1. In3GaSbBi3 (space group Pmm2), uniaxial strain ∥ [100]: +1%: DFT (LDA) density of states within about 0.2 eV of the Fermi level 0.313 states/eV per atom
2. Sn3SiO8 (space group Cmmm), under an applied pressure of 5 GPa: DFT-PBE electron effective mass 0.22 m_e
3. TaSbO5 (space group Pm): DFT-PBEsol lattice constant a 3.865 Å, lattice constant b 3.834 Å, lattice constant c 6.744 Å, density 6.586 g/cm³, mean distance to the nearest neighbour 1.924 Å, β of the conventional cell 105.1 °
4. ZrSi2O6 (space group C222), under an applied pressure of 6 GPa: DFT (r2SCAN) volume 16.1 Å³/atom
5. Hf3GeO8 (space group P-43m): revTPSS calculated smallest direct gap 4.482 eV
6. Ba2ScGaO4F2 (space group I4/mmm), +1% (110) biaxial strain: DFT (LDA) (remark: doubtful) hole mass (harmonic mean over directions) 1.103 m_e
7. cubic perovskite PbTiO3, optimized from Pm-3m input geometry: DFT-PBE volume 12.5 Å³/atom [measured: PbTiO3 (P4mm): volume = 12.63 Å³/atom (diffraction)]
8. B2 NiSi (space group Pm-3m): optB86b-vdW formation energy -0.27 eV/atom [measured: NiSi (Pnma): formation enthalpy = -85.772 kJ/mol]
9. α-Mg3Bi2 (space group P-3m1): RPBE calculated band gap 0.00 eV [measured: Mg3Bi2 (amorphous): optical gap = 0.42 eV (film, annealed at 200 K, 40.4 at.% Bi, optical absorption)]
10. 3R-CuRhO2, uniaxial strain ∥ [1-100]: +1.6%: GLLB-SC (remark: doubtful) hole mass (harmonic mean over directions) 2.071 m_e
11. BaSrTiSnO6 (space group F-43m), -4.5% biaxial strain in the (001) plane, other dimensions held: rigid-ion Morse (force field) energy relative to the unstrained cell 71.39 meV/atom, mean in-plane stress, positive in tension -22.10 GPa
12. In3NP2 (space group P3m1): DFT (r2SCAN) calculated band gap 0.00 eV